Calculated properties

Task: estimate the r²SCAN result for the (0001) face of Ta2Co3Au2 (space group R-3m) (film 13.3 angstroms in thickness) (remark: doubtful).
Answer: mean nearest-neighbour (NN) spacing 2.516 Å, extent of the slab's atomic coordinates along the surface normal 11.98 Å and shortest nearest-neighbor distance 2.404 Å

Q: What does GGA-PBEsol give for the (100) face of LaVNiP2 (space group I-4m2) (film 5.7 angstroms in thickness)?
A: The specific surface energy is 1.8 J/m².

Task: estimate the HSE result for Zr2CuSi4 (space group Cmcm).
Answer: D(E) averaged from about 0.4 eV below to about 0.4 eV above EF 0.223 states/eV per atom

Task: estimate the PBEsol+D3(BJ) result for the Pb_In defect in InGaS3 (space group P6_1) (substitution level 1/6) (remark: doubtful: it includes the strain energy of another functional's geometry).
Answer: substitution energy E_sub 1.3 eV

Task: estimate the v2-sregTM result for the (100) face of SrRuSb2 (space group P4/nmm) (film 10.9 angstroms in thickness).
Answer: D(E) averaged from about 0.2 eV below to about 0.2 eV above EF 0.767 states/eV per atom

Q: What does r²SCAN give for the (001) surface of BaPtAl2 (space group Cmcm) (11.0 Å film)?
A: The specific surface energy is 1.0 J/m².

Task: estimate the r²SCAN result for the (101) face of Ba2CaCu2ZnO6 (space group P4/mmm) (film 3.7 angstroms in thickness).
Answer: work function Φ 3.7 eV

Task: estimate the r²SCAN result for Hg3Te2Se (space group Pm).
Answer: ΔHf -0.2 eV/atom

Task: estimate the r²SCAN result for the (110) face of Ga2NP (space group Pmc2_1) (film 6.1 angstroms in thickness).
Answer: specific surface energy 0.8 J/m²

Q: What does GGA-PBEsol give for the (100) face of NaAlSe2 (space group I4/mcm) (film 11.3 angstroms in thickness)?
A: The electron affinity χ is 3.7 eV.

Q: What does HSE give for Ca3Cu3Zn8 (space group C2/m)?
A: The D(E) averaged from about 0.4 eV below to about 0.4 eV above EF is 0.357 states/eV per atom.

Task: estimate the GGA-PBEsol result for HfPtNiZn (space group I-4m2).
Answer: D(E) averaged from about 0.4 eV below to about 0.4 eV above EF 0.487 states/eV per atom

Task: estimate the r²SCAN result for the (100) face of ZrMoN (space group P4/nmm) (film 4.8 angstroms in thickness).
Answer: work function Φ 3.5 eV

Q: What does r²SCAN+rVV10 give for CdBr2 (space group R-3m)?
A: The calculated lowest direct bandgap is 3.448 eV.

Q: What does r²SCAN give for the neutral V_N defect (site 4 of 6) in Sc4InAlN6 (space group Pmm2) (48 atoms per supercell)?
A: The mean outward displacement of first-shell atoms from the defect site is 0.040 Å and the greatest distance moved by any host atom is 0.129 Å.

Q: What does r²SCAN give for the Ag_Pt defect (4-fold site) in Y2Pt3PdGe4 (space group C222) (substitution level 1/9)?
A: The D(E) averaged from about 0.4 eV below to about 0.4 eV above EF is 0.425 states/eV per atom.

Q: What does LDA give for the (110) surface of Mg4RhNi (space group P4/mmm) (11.0 Å film) (remark: doubtful: it includes the strain energy of another functional's geometry)?
A: The specific surface energy is 1.4 J/m².

Task: estimate the r²SCAN result for the (110) face of Ta8Nb3 (space group C2/m) (film 4.4 angstroms in thickness).
Answer: specific surface energy 2.7 J/m²

Task: estimate the GGA-PBEsol result for a neutral C interstitial in VAu (space group P4/nmm) (32-atom cell, from the pure elements).
Answer: E_form 3.9 eV

Q: What does GGA-PBEsol give for the (100) face of Ca2Au2Al (space group C2/c) (film 14.8 angstroms in thickness)?
A: The work function Φ is 2.8 eV.

Task: estimate the GGA-PBEsol result for CsGdS2 (space group R-3m).
Answer: cell parameter a 4.081 Å and unit-cell parameter c 23.77 Å
In experiments on it, a = 4.116, c = 24.043 Å.

Q: What does SevenNet-0+D3(BJ) (machine-learned potential) give for Ca4H2F2Br3Cl (space group Fmm2) (remark: doubtful: it relaxed to a cell whose proportions differ from the given one's by over 8%)?
A: The ΔHf is -2.4 eV/atom.

Task: estimate the WC result for Zn2AlNO2 (space group Cmc21) (remark: doubtful: it includes the strain energy of another functional's geometry).
Answer: ΔHf -1.5 eV/atom

Task: estimate the MS1 result for the neutral Rh_i defect in La2Rh4InSn3 (space group P-4m2) (30 atoms per supercell).
Answer: D(E) averaged from about 0.4 eV below to about 0.4 eV above EF 0.548 states/eV per atom

Q: What does GGA-PBEsol give for the neutral V_Te defect (next to 3 Cu and 1 In) in CuInTe2 (space group R3m) (28 atoms per supercell)?
A: The D(E) averaged from about 0.4 eV below to about 0.4 eV above EF is 0.154 states/eV per atom.

Q: What does HSE12s give for the (001) face of Au6Ag5Cu (space group Immm) (film 18.2 angstroms in thickness)?
A: The calculated energy gap is 0.0 eV.

Q: What does LDA give for β′-TiCu4 (remark: doubtful: it includes the strain energy of another functional's geometry)?
A: The ΔHf is -0.1 eV/atom.
Experimentally, TiCu4 (Pnma) has a formation enthalpy of -27.65 kJ/mol (calorimetry).

Q: What does r²SCAN+SOC give for the Hg_In defect in ZnIn2 (space group Fm-3m) (substitution level 1/16) (remark: doubtful: it includes the strain energy of another functional's geometry)?
A: The substitution energy E_sub is 0.0 eV.

Task: estimate the GGA-PBEsol result for the (10-10) face of Zr3C2N (space group P-3m1) (film 8.5 angstroms in thickness).
Answer: work function Φ 4.0 eV

Task: estimate the r²SCAN result for the (010) face of B3NPAs (space group Cm) (film 4.4 angstroms in thickness).
Answer: valence band maximum below the vacuum level 5.4 eV

Task: estimate the HISS result for ErFe2Si2 (space group I4/mmm).
Answer: calculated energy gap 0.0 eV

Task: estimate the HSEsol+SOC result for Ge substituting for C (site 3 of 5) in Nb2Si3C5 (space group P3m1) (1 in 20).
Answer: D(E) averaged from about 0.4 eV below to about 0.4 eV above EF 0.257 states/eV per atom